DFT results

hafnium titanate (space group No. 4) / PBE (remark: doubtful) / hole effective mass mh* harmonically averaged over directions: 3.027 m0
NaN3 (space group C2/m), at 4.5 GPa / PBEsol / hole effective mass mh* harmonically averaged over directions: 2.290 m0
24R-zinc sulfide (space group No. 160) / PBEsol / hole effective mass mh* harmonically averaged over directions: 0.388 m0 [experiment: ZnS (phase not stated): hole mass = 0.58 m_e]
B5GaN3P3 (space group No. 187), at a pressure of 1.5 GPa / LDA / hole effective mass mh* harmonically averaged over directions: 0.179 m0
manganese dioxide (space group No. 102), +0.5% [110] uniaxial strain / PBE (remark: doubtful) / hole effective mass mh* harmonically averaged over directions: 2.131 m0
Al2O6SrTi (space group No. 155), at a pressure of 6 GPa / vdW-DF / hole effective mass mh* harmonically averaged over directions: 1.385 m0
alpha-GaHO2 (space group No. 62), +1.5% [010] uniaxial strain / PBEsol / hole effective mass mh* harmonically averaged over directions: 2.629 m0 / energy relative to the unstrained structure: 1.354 meV per atom / uniaxial tensile stress (negative in compression): 3.836 GPa
AlN2Sc (space group No. 156) / r²SCAN (remark: doubtful) / hole effective mass mh* harmonically averaged over directions: 4.308 m0
orthorhombic tin selenide (space group No. 62), biaxially strained by +2.4% in the (100) plane / rev-vdW-DF2 / hole effective mass mh* harmonically averaged over directions: 0.318 m0 / energy relative to the unstrained structure: 7.303 meV per atom / mean biaxial stress (tension positive): 1.685 GPa [experiment: unstrained SnSe (orthorhombic Pnma (layered, black-phosphorus-like)): hole mass = 0.2 m_e (Shubnikov-de Haas oscillations)]
zirconium disulfide (space group No. 14), +0.75% [001] uniaxial strain / GFN1-xTB (tight binding) / hole effective mass mh* harmonically averaged over directions: 0.728 m0 / energy relative to the unstrained structure: 0.165 meV per atom / uniaxial tensile stress (negative in compression): 0.353 GPa
CdI4Zn, two-dimensional crystal / PBEsol+D3(BJ) / hole effective mass mh* harmonically averaged over directions: 0.510 m0 / in-plane ⟨Y2D⟩: 33.21 N/m
Ba3Hf2O9Zr (space group No. 123), biaxially strained by +1% in the (001) plane / r²SCAN (remark: doubtful) / hole effective mass mh* harmonically averaged over directions: 1.287 m0